Calculated properties

formula & symmetry & theory & volume [Å³/atom] & measured \\
\hline
Ga$_7$Pd$_3$ & No. 229 & r²SCAN & 16.9 & - \\
ScAl2Si & I4/mmm & r²SCAN & 16.6 & - \\
BLuPt$_2$ & No. 180 & r²SCAN & 15.8 & - \\
CsF$_{13}$Sb$_4$ & No. 82 & r²SCAN & 17.4 & CsF13Sb4 (I4/m): volume 17.51 Å³/atom (diffraction) \\
RhZn$_2$ & No. 123 & r²SCAN & 16.4 & - \\
Cs$_3$Cu$_3$Sb$_2$ & No. 166 & r2SCAN+rVV10 & 33.7 & - \\
CsO$_2$Y & No. 194 & HSE & 18.4 & - \\
Al$_2$KLiSb$_2$ & No. 156 & r²SCAN & 27.8 & - \\
AsCsRu & No. 129 & r²SCAN & 27.6 & - \\
Bi$_3$CdIO$_5$ & No. 4 & r2SCAN+D4 & 20.1 & - \\
C$_4$Cl$_2$Hg$_2$N$_4$Zn$_3$ & No. 8 & r2SCAN+rVV10 & 25.3 & - \\
InMo$_2$O$_8$Tl$_3$ & No. 5 & r2SCAN+rVV10 & 18.6 & - \\
LiTe$_7$ & No. 221 & r2SCAN+rVV10 & 30.3 & - \\
Li2TiO3 & Imm2 & r²SCAN & 8.6 & Li2TiO3 (C2/c): volume 8.86 Å³/atom (diffraction) \\
BaSn5 & P6/mmm & r²SCAN & 30.4 & - \\
Hf2TiSiO8 & I-4m2 & r2SCAN+rVV10 & 11.4 & - \\